Calculated properties

1. YNbRh2Bi2 [Pmn21]: r²SCAN bulk-to-shear modulus ratio 2.29, v_l 4.30 km/s, sound velocity v_T (shear mode) 2.26 km/s, average sound velocity 2.53 km/s, Debye characteristic temperature 267 K, κ_L,min 0.62 W/(m·K)
2. B2 Ge1 Hf2 Ru5 [P4/mbm], 99Ru Mössbauer spectroscopy: r²SCAN mean isomer shift δ with respect to metallic ruthenium -0.28 mm/s
3. PtGaAl [F-43m]: r²SCAN elastic constant C11 174 GPa, elastic constant C12 124 GPa, elastic constant C44 40.3 GPa
4. Bi5 La8 Si1 [I-4]: r2SCAN+rVV10 bare plasma frequency ω_pl 1.40 eV, square root of the mean-square Fermi velocity 1.72 ×10⁵ m/s, bulk resistivity × electron mean free path 48.2 ×10⁻¹⁶ Ω m², minimum plasma frequency 1.24 eV, maximum Drude plasma frequency 1.47 eV, ρλ along the most favorable axis 43.5 ×10⁻¹⁶ Ω m²
5. Cl7 Pu2 Tl2 [Cmmm]: HSE06 calculated bandgap E_g for a single spin orientation 4.69 eV
6. O4 Ru1 Sr2 [I4_1/acd]: r²SCAN rigidity modulus 64.8 GPa, elastic modulus (E) 169 GPa, transverse contraction ratio 0.31, density 5.88 g cm⁻³, bulk modulus B 145 GPa, universal elastic anisotropy (A_U) 0.45 [experimental value: O4 Ru1 Sr2 (I4/mmm): shear modulus 66.79 GPa (single crystal, 295 K); O4 Ru1 Sr2 (K2NiF4 type, I4/mmm): density 5.911 g/cm³]
7. Ti8Al2C3N3 [P-3m1]: r²SCAN density of electronic states at ε_F 0.38 per eV per atom
8. Bi1 N1 Sn1 Sr2 [P4/mmm]: r2SCAN+rVV10 bismuth 6p occupation number per atom 4.3, barycentre of the filled part of the Bi 6p band referenced to the Fermi energy -2.08 eV, nitrogen 2p occupation number per atom 4.4, barycentre of the filled part of the N 2p band referenced to the Fermi energy -2.61 eV
9. Ca6GaSi2 [Immm]: r²SCAN cell volume per atom 28.9 Å3/atom
10. LiAsF6·3H2O [P63mc]: r2SCAN+rVV10 average Li Bader charge 0.91 e, average H Bader charge 0.62 e, average As Bader charge 3.26 e, average O Bader charge -1.24 e, average F Bader charge -0.70 e
11. C2 K1 O6 Sb1 [C2/c]: r2SCAN shifted to the HSE06 gap refractive index at 589 nm at 20° to the c axis 1.65, refractive index along the b axis at 589 nm 1.73, index of refraction at 589 nm along a principal axis tilted 47° from a 1.76
12. Al3 Rh1 Ru2 [Cmmm]: r²SCAN bare plasma frequency ω_pl 6.26 eV, square root of the mean-square Fermi velocity 5.62 ×10⁵ m/s, bulk resistivity × electron mean free path 8.56 ×10⁻¹⁶ Ω m², minimum plasma frequency 5.66 eV, maximum Drude plasma frequency 6.70 eV, ρλ along the most favorable axis 7.00 ×10⁻¹⁶ Ω m²
13. Y1 Zr11 [P6/mmm]: r²SCAN Y 4d contribution to N(E_F) in states per eV per Y atom 0.64, Zr 4d contribution to N(E_F) in states per eV per Zr atom 0.91
14. C16H13F6N5O [P1]: r2SCAN+rVV10 m_h* (11° from a) 1.3 mₑ, hole effective mass at 13° from the b axis 5.1 mₑ
15. P3 Pt1 Se4 Y8 [R-3m]: r²SCAN imaginary part of the dielectric constant due to interband transitions at 0.5 eV 39, imaginary part of the dielectric constant due to interband transitions at 0.75 eV 29, imaginary part of the dielectric constant due to interband transitions at 1 eV 19, imaginary part of the dielectric constant due to interband transitions at 1.25 eV 7.2, imaginary part of the dielectric constant due to interband transitions at 1.5 eV 4.0, imaginary part of the dielectric constant due to interband transitions at 2 eV 3.3
16. Ru2 Ta1 Zn1 [P4/mmm]: r²SCAN imaginary part of the dielectric constant due to interband transitions at 3 eV 28, imaginary part of the dielectric constant due to interband transitions at 5 eV 11